DFT results

When a neutral As-on-In antisite (next to 2 P and 2 Sb) in In4P2AsSb (Pmm2) (32-atom cell) is calculated with DFT-PBEsol, the average displacement of first-nearest-neighbor atoms away from the defect site is -0.042 Å and the greatest distance moved by any host atom is 0.148 Å.
When vacancy-ordered double perovskite PtRb$_2$I$_6$ is calculated with DFT-PBEsol, the crystal density is 5.398 g/cm3, the mean NN distance is 2.960 Å, the lattice parameter a is 11.15 Å and the mean separation ⟨d⟩ between rubidium and its 12 closest neighbors is 3.945 Å. Experiment gives it a = 11.217 Å (diffraction).
We ran DFT-PBE on the (001) surface of ScHf4N5 (I4/m) (6.8 Å film) and found that its mean NN distance is 2.203 Å, its slab thickness between the outermost nuclei is 4.683 Å and its minimum nearest-neighbour distance is 2.135 Å.
We ran PBEsol+D3(BJ) on a neutral aluminum antisite on the magnesium site (AlMg) in olivine-type Al$_2$MgS$_4$ (relative to the pure elements, supercell of 28 atoms) (remark: doubtful: it includes the strain energy of another functional's geometry) and found that its energy of formation is 2.4 eV.
We ran PET-OMat-S (machine-learned potential) on L12 Sn$_3$La (Pm-3m) and found that its volume is 28 Å^3/atom. In the lab, it shows a volume of 27.17 Å³/atom (diffraction).
We ran DFT (LDA) on NiCuIn (P3m1) and found that its volume is 13 Å^3/atom.
We ran DFT-PBE on PtSeTe (P3m1) and found that its volume is 23 Å^3/atom.
When the (110) NbO$_2$ surface (I4$_1$/a) (6.9-Å-thick slab) is calculated with PW91 (remark: doubtful: it includes the strain energy of another functional's geometry), the surface formation energy is 0.9 J/m^2.